Computed values

| Formula | Space group | System | Method | Remark | Result | experiment |
|---|---|---|---|---|---|---|
| Ga3In2Sb5 | Imm2, #44 | uniaxially strained by -3.6% along [100], zero transverse strain | r2SCAN | - | strain energy E_s 12.45 meV atom⁻¹; applied uniaxial stress (σ > 0 for tension) -3.595 GPa | - |
| Pd5PtMn2 | P4/mmm, #123 | - | PBEsol | - | net magnetic moment μ 1.06 Bohr magnetons per atom | - |
| delta-tantalum mononitride | - | - | CHGNet 0.3.0 (machine-learned potential) | - | volume per atom 10.8 Å³ per atom | TaN (P6/mmm): volume = 11.31 Å³/atom (diffraction) |
| Sn2GeSiO8 | I-4, #82 | - | MACE-MPA-0 (machine-learned potential) | - | G_VRH 48.81 GPa; VRH Young's modulus 134.9 GPa; C11 358.8 GPa; C12 202.7 GPa; C13 131.9 GPa; C33 196.8 GPa | - |
| L12 MgAg3 | Pm-3m | - | EAM (force field) | - | volume per atom 18.2 Å³ per atom | volume = 17.34 Å³/atom (diffraction) |
| Sc3LuLa4O12 | P-1, #2 | [010], [100] shear strain component = +1.5% | PBE | - | orientationally averaged effective hole mass (harmonic average) 1.082 m_0 | - |
| NbTaP2 | Imm2, #44 | +3% biaxial strain in (100), no Poisson relaxation | PBE | - | strain energy E_s 36.39 meV atom⁻¹; avg. in-plane stress (+ = tension) 11.37 GPa | - |
| Co2Ag | P-3m1, #164 | - | r2SCAN | - | frequency of the lowest Γ-point optical mode (negative values denote imaginary frequencies) 61.99 1/cm | - |
| CuRh2O4 | Fd-3m | +1.5% uniaxial strain along [110], other dimensions held | AM05 | - | maximum local spin moment 0.152 Bohr magnetons | CuRh2O4 (I41/amd): ordered moment = 0.56 μB (for Cu, reduced by quantum fluctuations, at 4 K, by neutron diffraction, on a powder) |
| In3GaO6 | R3 | +2.25% shear strain between [0001] and [11-20] | PBE0@PBE | - | calculated smallest direct gap 3.399 eV | - |
| SnCuAg | I4mm, #107 | 16 GPa | r2SCAN | - | volume per atom 15.6 Å³ per atom | - |
| PtSnS4 | P2/m, #10 | +2% biaxial strain in (100), no Poisson relaxation | PBE+D3(BJ) | - | strain energy E_s 9.843 meV atom⁻¹; avg. in-plane stress (+ = tension) 3.869 GPa | - |
| AlB2As3 | P-3m1, #164 | 1.5 GPa | PBE+D3(BJ) | - | calculated band gap 0.00 eV | - |
| Co2MnGe | Fm-3m, #225 | - | AM05 | - | frequency of the lowest Γ-point optical mode (negative values denote imaginary frequencies) 226.5 1/cm | - |
| V2Hf3N5 | R-3m, #166 | - | PBEsol | - | density 11.49 g/cc; mean distance to the closest neighbouring atom 2.151 Å; length of lattice vector a 3.099 Å; c 36.88 Å; average nearest-neighbor distance at the 6-coordinate V site 2.124 Å | - |
| Ni2PdPt | R3m, #160 | - | WC | - | near-Fermi-level density of states (DOS, window half-width ≈ 0.2 eV) 1.508 states/eV per atom; Fermi velocity averaged over the Fermi surface 2.791 10⁵ m/s; spin polarisation of the electronic states near the Fermi level -62.20 %; maximum local spin moment 0.800 Bohr magnetons | - |
| Co4NiSi10 | I4/m | - | PET-OMat-S (machine-learned potential) | - | frequency of the lowest Γ-point optical mode (negative values denote imaginary frequencies) 159.6 1/cm | - |
| Nb3CrC2 | Cm | - | PBEsol | - | volume per atom 12.8 Å³ per atom | - |
| GaScO3 | R32, #155 | - | MACE-MPA-0 (machine-learned potential) | - | B_0 177 GPa | - |
| Al2PAs | R3m, #160 | uniaxially strained by +3% along [0001], zero transverse strain | PBE | - | orientationally averaged effective hole mass (harmonic average) 0.265 m_0; strain energy E_s 8.670 meV atom⁻¹; applied uniaxial stress (σ > 0 for tension) 4.194 GPa | - |
| orthorhombic GeS | Pnma | - | rev-vdW-DF2 | doubtful: the k-points may have missed a band edge, or a crossing of bands | orientationally averaged effective hole mass (harmonic average) 0.527 m_0 | hole mass = 2.44 m_e (orthorhombic layered, along c, 77 K, ARPES) |
| TiNb2HfO8 | Cmm2, #35 | - | LAK | doubtful | spin polarisation of the electronic states near the Fermi level 90.10 % | - |
| GaLi3 | Fm-3m, #225 | ε_[111] = -0.5%, uniaxial | MACE-MPA-0 (machine-learned potential) | - | strain energy E_s 0.074 meV atom⁻¹; applied uniaxial stress (σ > 0 for tension) -0.295 GPa | - |
| Hf | Im-3m | - | PET-OMAD-S (machine-learned potential) | - | volume per atom 21.4 Å³ per atom | Hf (P63/mmc): volume = 22.35 Å³/atom (diffraction) |